Crystal; Space group; Case; Method; Atomic volume [Å^3/atom]; experimental value
C1 Ta1 Ti1; P21/m; -; r²SCAN; 13.5; -
Hg5 S3 Te2; R3m; -; r²SCAN; 29.6; -
Al1 S4 W1; Cmmm; -; r²SCAN; 19.0; -
Ge2 O7 Y2; C2/m; -; r²SCAN; 14.1; Ge2 O7 Y2 (P43212): volume = 13.01 Å³/atom (295 K, diffraction)
Al3 As4 Ga2 P1; R3m; -; PET-OMat-S (machine-learned potential); 23.1; -
At4 Cs3 Fr1; Im-3m; -; HSE06; 53.9; -
NbVMo; P3m1; -; SevenNet-l3i5 (machine-learned potential); 15.7; -
Ir; Cmcm; -; vdW-DF-C09; 14.3; Ir (Fm-3m): volume = 14.15 Å³/atom (diffraction)
Co1 In2 Ni1 Sb2; R3m; +0.5% biaxial strain in the (10-10) plane; PET-OMat-S (machine-learned potential); 20.3; -
Ruddlesden-Popper Ba2SnO4; I4/mmm; -; PET-OMat-S (machine-learned potential); 17.1; volume = 16.17 Å³/atom (diffraction)
Al4 Ga2 Y1 Zn1; P4/mmm; -; PBEsol; 18.3; -
Fe5 Pt1; Cmmm; -; PBEsol; 12.1; -
Mo2 Nb1; Cmcm; at 2 GPa; PBEsol; 15.9; -
Ba2 F6 Sn1; Immm; -; r²SCAN; 18.6; -
I2 K1 O6 Rb1; Pm; -; r²SCAN+rVV10; 17.6; -
B1 Cu3 La1; Pm-3m; -; BLYP; 16.4; -
Ag1 Ba1 Ca1 Ir1 N1; Imma; -0.5% biaxial strain in the (001) plane; PBEsol; 21.5; -
Co1 Mo1 Ti1 V1; Imm2; -; vdW-DF2; 14.5; -
TaTe4; P4/mcc; +0.8% uniaxial strain along [001]; HSE06; 29.7; unstrained TaTe4 (P4cc): volume = 28.89 Å³/atom (diffraction)
Ge1 O4 Si1; Cmmm; -; LDA; 8.4; -
WTiGeSi3; P4/mmm; -; MS-B86bl; 14.2; -
C5 Mo2 Si2 Ti1; P3m1; -; vdW-DF-cx; 11.9; -
monoclinic Cu2GeS3; Cc; +0.8% uniaxial strain along [001]; r²SCAN+D3(BJ); 18.0; -
Cd2 Hg1 S4 Zn1; P-4m2; -; PET-MAD-S 1.6 (machine-learned potential); 24.0; -
delafossite ScCuO2; R-3m; -; HSE06; 12.8; volume = 12.75 Å³/atom (diffraction)
Cu8 Ni1 Pt1; P4/m; -0.8% biaxial strain in the (001) plane; HSE06; 12.1; -
Au4 Li1 Ni1; P4/mmm; -; r²SCAN+rVV10; 15.3; -
CaGe4O9; C2; +1% biaxial strain in the (010) plane; r²SCAN; 12.2; -
B1 K1 N2 Na2; I4/mmm; -; HSE06; 15.3; -
Sn3Pb3S2Se4; C2; -1% biaxial strain in the (010) plane; r²SCAN; 27.5; -
K6Hg3O; C2/m; -; PBEsol; 36.3; -
Ba2PdH4; I4/mmm; -; SCAN; 17.6; -